{"compound": "Ga3AlO6", "space_group": "R3", "system": "neutral Ga vacancy (site 2 of 3), 40-atom cell", "method": "GGA-PBEsol", "total magnetic moment per cell [μB]": 3, "maximum spin magnetic moment on a single atom [μB]": 0.388}
{"compound": "ordered Hf0.5Zr0.5Al3", "space_group": "No. 107", "system": "(100) facet, 8.0 Å thick film", "method": "GGA-PBE", "DOS near EF (about ±0.2 eV) [states/eV per atom]": 0.495}
{"compound": "stishovite (SiO2)", "space_group": "No. 136", "system": "(110) facet, 15.0 Å thick film", "method": "SevenNet-0 (machine-learned potential)", "surface energy γ [J m-2]": 1.2, "measured": "SiO2 (phase not stated): mean surface energy = 0.287 J/m² (surface free energy in vacuo)"}
{"compound": "MgAl2O4", "space_group": "No. 160", "system": "point defect Ge(Al) (6-fold site), dopant: Ge, 12.5%", "method": "GGA-PBEsol", "remark": "doubtful", "total magnetic moment per cell [μB]": 0.438, "maximum spin magnetic moment on a single atom [μB]": 0.155}
{"compound": "rutile TiO2", "system": "(001) facet, 7.4 Å thick film", "method": "GGA-PBE", "mean nearest-neighbour distance [Å]": 1.876, "slab thickness between the outermost nuclei [Å]": 5.944, "smallest interatomic separation [Å]": 1.806}
{"compound": "TaSiC2", "space_group": "No. 156", "method": "GGA-PBE", "a [Å]": 3.221, "c-axis lattice parameter [Å]": 11.02}
{"compound": "LaBiOSe2", "space_group": "P4/nmm", "method": "GGA-PBEsol", "atomic volume [Å^3/atom]": 24}
{"compound": "Bi3SbSe2Te4", "space_group": "Cm", "method": "GGA-PBEsol", "remark": "doubtful: the gap is so narrow that the bands may be inverted", "conduction-band effective mass [mₑ]": 0.09}
{"compound": "Ge2Sb2Te5", "space_group": "No. 8", "method": "GGA-PBE", "a [Å]": 13.67, "cell length b [Å]": 6.118, "c-axis lattice parameter [Å]": 9.649, "mass density [g/cc]": 5.888, "mean nearest-neighbour distance [Å]": 2.852, "lattice parameter β (conventional cell) [degrees]": 134.1, "measured": "Ge2Sb2Te5 (trigonal, P-3m1): density = 6.35 g/cm³ (single crystal, X-ray density)"}
{"compound": "HgZnSSe", "space_group": "No. 156", "method": "GGA-PBEsol", "atomic volume [Å^3/atom]": 24}
{"compound": "LaRu3Si2", "space_group": "No. 191", "system": "point defect Sb(Si), dopant: Sb, 25%", "method": "GGA-PBEsol", "remark": "doubtful: the average over energy may be far from the value at the Fermi level itself, and can even change the other way", "DOS near EF (about ±0.4 eV) [states/eV per atom]": 0.819}
{"compound": "Mo4SSeTe6", "system": "neutral Mo vacancy (next to 2 Mo, 1 S and 5 Te) in a sheet, 24-atom cell", "method": "GGA-PBE", "DOS near EF (about ±0.4 eV) [states/eV per atom]": 0.410}
{"compound": "Ni2CuSn", "space_group": "Ama2", "method": "GGA-PBE", "atomic volume [Å^3/atom]": 14, "measured": "Ni2CuSn (Fm-3m): volume = 13.05 Å³/atom (diffraction)"}
{"compound": "GaAl2PAs2", "space_group": "P3m1", "system": "neutral Ga-on-Al antisite (next to 1 As and 3 P), 24-atom cell, from the pure elements", "method": "PET-MAD-S 1.6 (machine-learned potential)", "ΔEf [eV]": 0.4}
{"compound": "ordered Ge0.25Si0.75", "space_group": "No. 10", "system": "(001) facet, 13.4 Å film with H-terminated surfaces", "method": "revPBE", "theoretical smallest direct gap [eV]": 0.755}
{"compound": "Cd2Zn3S4Se", "space_group": "R3m", "method": "HSE06 hybrid DFT", "theoretical band gap [eV]": 2.4}
{"compound": "VO2", "system": "thin film exposing the (100) face, around 9 Å in thickness", "method": "GGA-PBEsol", "DOS near EF (about ±0.2 eV) [states/eV per atom]": 0.416, "spin polarization around the Fermi energy [%]": 93.75, "maximum spin magnetic moment on a single atom [μB]": 1.352}
{"compound": "Ti3Nb3Al2C4", "space_group": "P-3m1", "system": "Hf substituting for Ti (6-fold site), 11.1% Hf", "method": "GGA-PBEsol", "DOS near EF (about ±0.4 eV) [states/eV per atom]": 0.321}
{"compound": "beta-ZrNCl", "system": "freestanding sheet, 2 monolayers", "method": "rev-vdW-DF2", "conduction-band effective mass [mₑ]": 0.58}
{"compound": "ε-Cu3Sn", "space_group": "No. 59", "system": "(100) facet, 6.4 Å thick film", "method": "GGA-PBEsol", "mean nearest-neighbour distance [Å]": 2.603, "slab thickness between the outermost nuclei [Å]": 4.735, "smallest interatomic separation [Å]": 2.524}
{"compound": "ordered In0.5Ga0.5As", "space_group": "No. 156", "system": "(11-20) facet, 8.4 Å thick film", "method": "PBE+D3(BJ)", "IP [eV]": 5.0}
{"compound": "MgCd2S2Se", "space_group": "P3m1", "system": "(11-20) surface, 4.2 Å film", "method": "GGA-PBE", "IP [eV]": 6.2}
{"compound": "Fe3Ni2", "space_group": "C2/m", "system": "(001) surface, 16.5 Å film", "method": "GGA-PBE", "magnetic moment [μB/atom]": 1.9}
{"compound": "W3Ge2Si4", "space_group": "No. 42", "method": "SevenNet-0 (machine-learned potential)", "remark": "without LO-TO splitting", "top zone-centre optical mode [1/cm]": 311}